Simulation summary

[PET-OMat-S (machine-learned potential)] AgCu₂Ti in Fm3̄m, No. 225: K0 = 129 GPa
[SCAN] F₃HgNi in Pm3̄m, No. 221, spins ferromagnetic: calculated band-gap energy = 0.00 eV
[PW91] InLiO in Pmmm, No. 47, at 15 GPa: DOS near EF (about ±0.4 eV) = 0.122 states/eV per atom
[MACE-MPA-0 (machine-learned potential)] Cu₂MnPbS₄ in I4̄2m, No. 121: lowest zone-center optical phonon frequency (negative if imaginary) = 47.95 1/cm
[PET-MAD-S 1.6 (machine-learned potential)] CN₂NbV₂ in Immm, No. 71: K0 = 270 GPa
[MACE-MPA-0 (machine-learned potential)] cubic rubidium lead bromide in Pm3̄m, No. 221, at 4 GPa: V/N = 36.7 Å³/atom
[DFT (LDA)] ordered InTe₀.₅Se₀.₅ in R3m, No. 160 (remark: doubtful: the gap is so narrow that the bands may be crossed or inverted): calculated band-gap energy = 0.11 eV
[DFT-PBEsol] BaO₆SrTiZr in F4̄3m, No. 216, at 5 GPa (remark: without LO-TO splitting): maximum zone-center phonon frequency (no LO-TO splitting) = 839 1/cm
[DFT-PBEsol] hcp Tm in P63/mmc: V/N = 30.9 Å³/atom [experiment: volume 30.27 Å³/atom (diffraction)]
[DFT-PBE] Cl₈HfSn in P2, No. 3, -3% uniaxial strain along [100]: calculated band-gap energy = 2.32 eV
[DFT (LDA)] bismuth ferrite in R3c, No. 161, -1% biaxial strain in the (10-10) plane: c-axis lattice parameter = 12.93 angstrom, D_calc = 9.620 g/cm3, mean nearest-neighbour (NN) spacing = 1.997 angstrom, d_min(O–first shell) = 1.899 angstrom, largest O–ligand distance in the first coordination shell = 1.950 angstrom, strain along the (101̄0) plane normal = 1.012 % [experiment: unstrained BiFeO3 (R3c): density 8.31 g/cm³ (polycrystal, pycnometer); unstrained BiFeO3 (rhombohedral R3c): a = 5.58, c = 13.874 Å (powder, XRD Rietveld)]
[DFT-PBE] CsO₆Ti₂Y in P4/mmm, No. 123: electron band mass = 0.62 mₑ